HfSnS₄ [Cmmm, No. 65] (-0.75% uniaxial strain along [100]) was studied in GGA-PBEsol, where its mean atomic volume equals 22 Å³ per atom.

Fe₂Pt₃ [R3̄m, No. 166] (-1% biaxial strain in the (0001) plane) was studied in DFT-LDA, where its electronic density of states near the Fermi level (within about 0.2 eV) equals 1.290 states/eV per atom, its spin polarization around the Fermi energy equals -26.93 %, its highest spin moment of any atom equals 2.616 μ_B, its strain energy equals 4.615 meV/atom and its ⟨σ∥⟩ (tension positive) equals -2.131 GPa.

B1 ScN was studied in PET-OMAD-S (machine-learned potential), where its polycrystalline longitudinal sound velocity equals 9.634 km/s, its vt (polycrystal) equals 6.075 km/s and its Debye temperature derived from elastic moduli equals 891.4 K. When it is measured, the Debye temperature is 721 K.

Within SevenNet-l3i5 (machine-learned potential), LiCuF₂ [P4/mmm, No. 123] (remark: doubtful: it relaxed to a cell whose proportions differ from the given one's by over 8%) is found to have an E_form of -1.9 eV atom⁻¹.

Within r²SCAN, InSe [I4/mcm, No. 140] (-3% uniaxial strain along [001]) is found to have a mean strain normal to the load axis of 0.867 %.

Within MACE-MPA-0 (machine-learned potential), WSiC2 [P63mc] (on the lattice of TiSiC2) is found to have a frequency of the lowest Γ-point optical mode (negative values denote imaginary frequencies) of 66.53 cm^-1.

Within PBE+D3(BJ), W4SeS7 [R3m] (+1% biaxial strain in the (0001) plane, other dimensions held) is found to have a strain energy of 3.224 meV/atom and a ⟨σ∥⟩ (tension positive) of 2.858 GPa.

Within WC, Ca₃Hf₃Pb₂C₂ [P4̄m2, No. 115] is found to have an electronic density of states near the Fermi level (within about 0.2 eV) of 0.551 states/eV per atom.

Within MACE-MPA-0 (machine-learned potential), Ti₄Si₃Ge [P2/m, No. 10] (at 10 GPa) is found to have a mean atomic volume of 14 Å³ per atom.

Within GGA-PBEsol, SiSn [R3̄m, No. 166] is found to have a stiffness matrix element C33 of 124.2 GPa and a stiffness matrix element C44 of 32.12 GPa.

Within GGA-PBEsol, Al₈C₄S₃O [R3m, No. 160] (+1% biaxial strain in the (0001) plane) is found to have a strain energy of 2.562 meV/atom and a ⟨σ∥⟩ (tension positive) of 2.881 GPa.

Within HSE, spinel CdCr₂O₄ (spins ferromagnetic) is found to have a highest spin moment of any atom of 2.917 μ_B.

Within DFT-LDA, In₄AlAs₂Sb₃ [R3m, No. 160] is found to have an E_form of -0.1 eV atom⁻¹.

Within r²SCAN, AlB2-type TaB2 [P6/mmm] (+3.38% shear strain between [11-20] and [1-100]) is found to have a frequency of the lowest Γ-point optical mode (negative values denote imaginary frequencies) of 376.0 cm^-1.

Within PW91, ScInAl₄N₆ [Cm, No. 8] (+1.5% biaxial strain in the (010) plane) is found to have a calculated energy band gap of 2.8 eV.

Within GGA-PBE, a sheet of WMo3SSe7 (+2% biaxial strain in its plane) is found to have a me* of 0.43 m₀.

Within GGA-PBEsol, PtNi3GeSi3 [Pm] is found to have a shortest bond length from Ge to its first coordination sphere of 2.294 angstrom and a longest Ge–X distance (X = first-shell neighbor) of 2.492 angstrom.

Within HSE03, rutile TiO2 [P42/mnm] (-1.2% biaxial strain in the (001) plane) is found to have a calculated energy band gap of 3.1 eV. When unstrained TiO2 (rutile, P42/mnm) is measured, the band gap is 3.0 eV.

tetragonal ZrO₂ was studied in GGA-PBE (remark: without LO-TO splitting), where its highest-frequency Γ mode without LO–TO splitting equals 624 cm^-1. Experiment gives ZrO2 (P42/nmc) a highest zone-centre phonon of 648 cm⁻¹ (tetragonal, powder, Raman spectroscopy).

HfSiO₄ [C2/c, No. 15] (on the lattice of GeSiO4) was studied in GGA-PBEsol, where its calculated energy band gap equals 4.2 eV. Experimentally, unstrained HfSiO4 (amorphous) has a band gap of 6.0 eV.

Hf3Zr2CN4 [Immm] was studied in GGA-PBEsol, where its cell length a equals 3.209 angstrom, its b lattice parameter equals 4.536 angstrom, its lattice parameter c equals 16.07 angstrom, its calculated density equals 11.16 g/cm3, its mean nearest-neighbour distance equals 2.259 angstrom and its shortest bond length from Zr to its first coordination sphere equals 2.268 angstrom.

Within MACE-MPA-0 (machine-learned potential), RbS4I [F-43m] is found to have a frequency of the lowest Γ-point optical mode (negative values denote imaginary frequencies) of -63.89 cm^-1.

BaMnGe [P4/nmm, No. 129] was studied in GGA-PBE, where its mean atomic volume equals 30 Å³ per atom. In the lab, BaMnGe (P4/nmm) shows a volume of 26.93 Å³/atom (diffraction).

Within DFT-LDA, Zn₂SSe [Cm, No. 8] (remark: doubtful: it includes the strain energy of another functional's geometry) is found to have an E_form of -0.8 eV atom⁻¹.

Within GGA-PBE, HfSnO₄ [Cmmm, No. 65] (+1% biaxial strain in the (001) plane, other dimensions held) is found to have a strain energy of 2.846 meV/atom and a ⟨σ∥⟩ (tension positive) of 3.889 GPa.

Sb₂Te₃ [Pnma, No. 62] (+2.4% uniaxial strain along [001]) was studied in PET-OMAD-S+D3(BJ) (machine-learned potential), where its strain energy equals 1.841 meV/atom and its uniaxial stress σ (positive in tension) equals 0.815 GPa.

Within DFT-LDA, Cs₂NaAlF₆ [Fm3̄m, No. 225] is found to have a calculated direct band gap of 7.386 eV.

Ta₂As₃ [C2/m, No. 12] was studied in SevenNet-l3i5 (machine-learned potential), where its E_form equals -0.5 eV atom⁻¹.

Within DFT-LDA, CuGaBr₄ [C2/m, No. 12] (-1% uniaxial strain along [010]) is found to have a strain energy of 0.440 meV/atom and a uniaxial stress σ (positive in tension) of -0.643 GPa.

Within SevenNet-0 (machine-learned potential), Hf₃SiO₈ [Cmmm, No. 65] (Pmmm order) is found to have a relative energy E_rel (reference: Immm ordering) of -6.390 meV/atom.

Mg₂GeSiO₆ [R3, No. 146] was studied in PBE+D3(BJ) (remark: doubtful: it includes the strain energy of another functional's geometry), where its E_form equals -2.4 eV atom⁻¹.

Within r²SCAN, BaCaF₄ [P4/mmm, No. 123] (+2% biaxial strain in the (001) plane) is found to have a strain perpendicular to the (001) plane of -1.389 %.